{"compound": "Th4SbTe3", "space_group": "Im-3m", "method": "r²SCAN, from the optical spectrum", "Drude plasma energy ħω_p [eV]": 4.19}
{"compound": "Sr2LaAlO5", "space_group": "Fmmm", "method": "r2SCAN", "density [g cm⁻³]": 5.42, "E_compound − E_competing phases [meV/atom]": 21, "cohesive energy (E_coh) [eV per atom]": 6.13}
{"compound": "MoKAsO6", "space_group": "P312, no. 149", "system": "gap: G0W0, wavelength: 589, thickness: 500", "method": "r²SCAN with independent particles and G0W0's gap", "polarization anisotropy of the absorption onset [eV]": 0.36, "abs. coeff. (589 nm) [per μm]": 0.00, "electronic contribution to the relative permittivity at the independent-particle level": 3.88, "Abbe number": 20.3}
{"compound": "CuNiSb2", "space_group": "P-3m1, no. 164", "method": "r2SCAN", "E_f [eV per atom]": -0.13}
{"compound": "thallium(I) orthovanadate", "space_group": "P6_3, no. 173", "method": "r2SCAN", "density [g cm⁻³]": 7.02, "E_compound − E_competing phases [meV/atom]": -42, "cohesive energy (E_coh) [eV per atom]": 4.47}
{"compound": "AgAcO2", "space_group": "P6_3/mmc, no. 194", "system": "gap: G0W0", "method": "the Bethe-Salpeter equation (on r²SCAN's bands, from G0W0's gap)", "calculated E_opt (lowest bright exciton, QP gap from G0W0) [eV]": 4.25}
{"compound": "SnPdS", "space_group": "P2_13, no. 198", "method": "r2SCAN", "volume [A^3/atom]": 19.6}
{"compound": "Pb2(CO3)I2", "space_group": "P4/mbm", "method": "r²SCAN+rVV10", "net magnetization [μB/atom]": 0.00}
{"compound": "Tb2ZnTl3", "space_group": "P3m1", "method": "r2SCAN", "volume [A^3/atom]": 25.1}
{"compound": "B1 yttrium antimonide", "method": "phonons alone in r²SCAN, at 300 K", "electronic mean free path ℓ at T = 300 K calculated with r²SCAN [nm]": 33.6}
{"compound": "MgY3N", "space_group": "Pm-3m, no. 221", "method": "PBEsol", "ω_log [meV]": 13.6, "electron–phonon coupling constant times mean square phonon energy [meV²]": 123}
{"compound": "Y2Ge2O7", "space_group": "Cmc21", "system": "no spin", "method": "r2SCAN", "volume [A^3/atom]": 11.4, "lab value": "Y2Ge2O7 (P43212): volume 13.01 Å³/atom (295 K, diffraction)"}
{"compound": "SrCu4Sn2", "space_group": "I4/mcm", "system": "element: Sn", "method": "PET-MAD, harmonic, on a structure that the potential relaxed and DFT didn't", "minimum optical mode frequency at Γ from a machine-learning force field (MLFF, imaginary modes negative) [cm^-1]": 61, "ω_max(Γ) (MLIP, no LO-TO splitting) [cm^-1]": 215, "lowest phonon frequency at cell-doubling wavevectors from a machine-learning potential (negative if imaginary) [cm^-1]": 34, "frequency of the most unstable phonon mode with a machine-learned interatomic potential (negative, or 0 if all modes are stable) [cm^-1]": 0, "maximum phonon frequency (machine-learning potential) [cm^-1]": 229, "average vibrational frequency calculated with a machine-learned force field [cm^-1]": 126}
{"compound": "AlAgGe", "space_group": "Ima2, no. 46", "method": "r2SCAN", "volume [A^3/atom]": 17.9}
{"compound": "Pb6O(BO3)3F", "space_group": "Pbcm", "method": "HSE06", "calculated direct gap Eg^dir [eV]": 3.85}
{"compound": "K3P4F3", "space_group": "P2/m, no. 10", "method": "HSE06", "calculated direct gap Eg^dir [eV]": 1.42}
{"compound": "CuNbN2", "space_group": "R-3m", "method": "r2SCAN", "electronic dielectric constant": 16.53, "frequency of the softest optical mode at the Brillouin-zone center [cm^-1]": 51, "wavenumber of the highest vibrational mode at the Brillouin zone center with TO–LO splitting [cm^-1]": 777}
{"compound": "CrAgRbO4", "space_group": "Cmcm, no. 63", "method": "r²SCAN+rVV10", "E_f [eV per atom]": -1.65}
{"compound": "LiGe2SbTe4", "space_group": "Cmmm", "system": "temperature: 300", "method": "PET-OMAD, anharmonic (SCPH), static frequency at 300 K (on a structure that the potential relaxed and DFT didn't)", "static frequency of the lowest Γ-point optical phonon at 300 K from SCPH with a machine-learned potential [cm^-1]": -5}
{"compound": "Rh5NiHf2", "space_group": "P4/mmm, no. 123", "method": "r2SCAN", "density [g cm⁻³]": 13.19, "E_compound − E_competing phases [meV/atom]": -1, "cohesive energy (E_coh) [eV per atom]": 6.31, "electronic DOS g(EF) [per eV per atom]": 0.77}
{"compound": "CeCrF6", "space_group": "R-3", "method": "r²SCAN+U", "volume [A^3/atom]": 11.6}
{"compound": "NiPa", "space_group": "Cmcm, no. 63", "method": "PBEsol", "net magnetization [μB/atom]": 0.00}
{"compound": "CuLu2Si3", "space_group": "Imm2, no. 44", "method": "linear response in PBEsol", "electron-phonon coupling parameter λel-ph": 0.30}
{"compound": "CuMgDy", "space_group": "P-62m, no. 189", "method": "r2SCAN", "remark": "4f moments left out", "net magnetization [μB/atom]": 0.00}
{"compound": "cesium magnesium iodide", "space_group": "P6_3/mmc, no. 194", "method": "r²SCAN+rVV10", "density [g cm⁻³]": 4.46, "E_compound − E_competing phases [meV/atom]": -17, "cohesive energy (E_coh) [eV per atom]": 2.87}
{"compound": "LiNO2", "space_group": "Imm2, no. 44", "method": "r²SCAN+D4", "E_f [eV per atom]": -0.97, "lab value": "LiNO2 (phase not stated): formation enthalpy -372.4 kJ/mol, or -0.9649 eV/atom (298 K)"}
{"compound": "GaInO3 II", "method": "HSE06", "calculated electronic band gap [eV]": 3.31, "lab value": "GaInO3 (β-Ga2O3 type, C2/m): band gap 3.3 eV (approximate)"}
{"compound": "CoTe2", "space_group": "P-3m1", "method": "r²SCAN+rVV10", "spin polarization of the current (negative for minority spin) [%]": 0.0, "root mean square Fermi velocity [10⁵ m/s]": 6.44, "lowest intraband plasma frequency over all polarization directions [eV]": 3.40, "ρλ [10⁻¹⁶ Ω m²]": 15.2, "resistivity times electron mean free path along the axis where the product is smallest [10⁻¹⁶ Ω m²]": 12.2, "resistivity scaling figure of merit ρ0 × λ (worst axis) [10⁻¹⁶ Ω m²]": 29.1}
{"compound": "AlZn2SbSe2", "space_group": "P3m1, no. 156", "method": "r²SCAN+rVV10", "net magnetization [μB/atom]": 0.00}
{"compound": "CaNaBO3", "space_group": "P2_13, no. 198", "method": "r2SCAN", "static dielectric constant": 7.2}
{"compound": "sodium thioantimonite", "space_group": "P2_13, no. 198", "method": "phonons at Γ and the response to a field (r²SCAN)", "static dielectric constant εs (AMSET input)": 11.7, "effective polar phonon energy [meV]": 27}
{"compound": "NaSbP2S6", "space_group": "P2_1, no. 4", "method": "r2SCAN", "remark": "without LO-TO splitting", "maximum zone-center phonon frequency (no LO-TO splitting) [cm^-1]": 672}